* PdNiZn2 in Pmmm, orthorhombic: AM05 average DOS within approximately ±0.4 eV of the Fermi level 0.329 states/eV per atom
* AlB2P2As(11-20) slab in P3m1, trigonal, film 5.2 angstroms in thickness: PBE+D3(BJ) (remark: doubtful: it includes the strain energy of another functional's geometry) surface formation energy 1.4 J/m²
* cubic Mo4GaS8: PBEsol cell parameter a 9.665 Å, density ρ 5.223 g/cm3, average nearest-neighbor distance ⟨d_NN⟩ 2.315 Å, minimum distance between any two atoms 2.282 Å [lab value: a = 9.74 Å (diffraction)]
* orthorhombic NiGe(100) slab in Pnma, orthorhombic, film 8.1 angstroms in thickness: PBE surface formation energy 1.7 J/m²
* TiMn2Sn in Ama2: MACE-MPA-0 (machine-learned potential) heat of formation -0.1 eV per atom
* FeB-type TiSi(001) slab in Pnma, orthorhombic, film 7.4 angstroms in thickness: WC (remark: doubtful: it includes the strain energy of another functional's geometry) surface formation energy 2.8 J/m²
* Li2NbBiO6 in R-3, rhombohedral: PBE direction-averaged hole mass m_h (harmonic mean) 2.130 m_e
* ordered Ge0.5Si0.5O2 in P2_1, monoclinic, neutral Ge monovacancy, 24 atoms/cell: r2SCAN total spin magnetic moment of the cell 4 μB, largest local magnetic moment (spin contribution) 0.839 μB
* LaSO in Cmce, (110) surface, 8.2 Å film: PBE valence band maximum below the vacuum level 3.8 eV
* ordered Al1.5Ga0.5O3 in Cm, monoclinic, neutral O monovacancy (site 2 of 6), 40 atoms/cell: r2SCAN mean outward relaxation of the nearest neighbours around the defect -0.058 Å, maximum host-atom displacement 0.145 Å
* ordered Zr0.5Ti0.5O2 in P2/c, monoclinic: PBE volume 13 Å^3/atom
* SnO in Pmn2_1, orthorhombic, atomically thin sheet, layer number N = 1: PBE+D3(BJ) valence band maximum below the vacuum level 5.4 eV [lab value: SnO (P4/nmm): ionisation energy 4.65 eV (film, p-type, measured in air, photoelectron spectroscopy in air)]
* ordered GaTe0.5Se0.5 in R3m, rhombohedral, atomically thin sheet, layer number N = 1: revPBE+D3(BJ) heat of formation -0.3 eV per atom
* low cristobalite (SiO2): TPSS calculated minimum vertical band gap 6.093 eV [lab value: SiO2 (P42/mnm): optical gap 8.75 eV (single crystal, 290 K, optical absorption threshold)]
* YScTa2O8 in P2: MS2 calculated band-gap energy 4.5 eV
* Mg3Lu, (111) surface slab, thickness ≈ 10 Å, Sc substituted for the outermost Lu: revPBE average DOS within approximately ±0.2 eV of the Fermi level 0.897 states/eV per atom